{"compound": "magnesium dicarbide (MgC2)", "space_group": "P4_2/mnm", "system": "-1.5% (100) biaxial strain", "method": "HSE06", "c-axis lattice parameter [Å]": 4.868, "crystallographic density Dx [g/cm³]": 2.136, "mean nearest-neighbour distance [Å]": 1.548, "shortest bond length from C to its first coordination sphere [Å]": 1.244, "maximum first-shell bond length around carbon [Å]": 1.244, "out-of-plane strain normal to (100) [%]": 1.703, "experimental value": "unstrained MgC2 (P42/mnm): a = 3.934, c = 5.021 Å (powder, diffraction); unstrained MgC2 (tetragonal, P42/mnm): density 2.1 g/cm³"}
{"compound": "Ni3Si", "space_group": "Pm-3m", "system": "+1% biaxial strain in the (110) plane", "method": "GFN1-xTB (tight binding)", "mean atomic volume [Å3/atom]": 12.8}
{"compound": "Ca2FeO3Br", "space_group": "P4/nmm", "method": "HSE06+D3(BJ)", "remark": "not the ground state", "mean atomic volume [Å3/atom]": 15.0}
{"compound": "Zr6PtSn", "space_group": "Pm-3", "method": "OFR2", "mean atomic volume [Å3/atom]": 20.7}
{"compound": "LaGaOSe2", "space_group": "P4/nmm", "method": "PBEsol", "E_form [eV atom⁻¹]": -1.81}
{"compound": "SeO2", "space_group": "Aea2", "method": "MGGAC", "calculated minimum direct energy gap [eV]": 2.428}
{"compound": "Mn3Pd", "space_group": "P-4m2", "method": "BEEF-vdW", "N(E) within ~0.4 eV of EF [states/eV per atom]": 1.043, "largest local magnetic moment (spin contribution) [μ_B]": 3.119}
{"compound": "Si2CGe", "space_group": "Cmm2", "system": "uniaxial strain ∥ [001]: +3%", "method": "AM05", "N(E) within ~0.4 eV of EF [states/eV per atom]": 0.068}
{"compound": "CaRhSe3", "space_group": "Cmcm", "system": "+2% (001) biaxial strain", "method": "MACE-MPA-0 (machine-learned potential)", "mean atomic volume [Å3/atom]": 22.1}
{"compound": "TiVMn2S8", "space_group": "P1", "method": "HSE06", "net magnetic moment μ [Bohr magnetons per atom]": 0.58}
{"compound": "TaSn2S2Se4", "space_group": "P3m1", "method": "TASK", "calculated energy gap [eV]": 0.00}
{"compound": "NbIr3Al2", "space_group": "P4/mmm", "method": "PBEsol", "N(E) within ~0.2 eV of EF [states/eV per atom]": 0.284, "GH [GPa]": 141.7, "Young's modulus (Voigt–Reuss–Hill average) [GPa]": 360.0, "second-order elastic constant C11 [GPa]": 457.9, "second-order elastic constant C12 [GPa]": 139.0, "second-order elastic constant C13 [GPa]": 188.2}
{"compound": "RbLiTeBr4Cl2", "space_group": "C2", "method": "PBEsol", "GH [GPa]": 4.62, "Young's modulus (Voigt–Reuss–Hill average) [GPa]": 12.29, "Voigt-Reuss-Hill Poisson ratio ν_VRH": 0.331, "aggregate compressional wave velocity VP [km s⁻¹]": 2.333, "polycrystalline shear wave velocity [km s⁻¹]": 1.174}
{"compound": "ZnCdTe2", "space_group": "P-4m2", "system": "uniaxial strain ∥ [110]: -1.5%", "method": "PBEsol", "mean atomic volume [Å3/atom]": 30.9}
{"compound": "Pb2Cd3SeTe4", "space_group": "I4mm", "system": "at 4.5 GPa", "method": "PBEsol", "N(E) within ~0.2 eV of EF [states/eV per atom]": 0.201}
{"compound": "ZrNbP2", "space_group": "P-6m2", "system": "pressure: 5 GPa", "method": "PBEsol", "mean atomic volume [Å3/atom]": 16.3}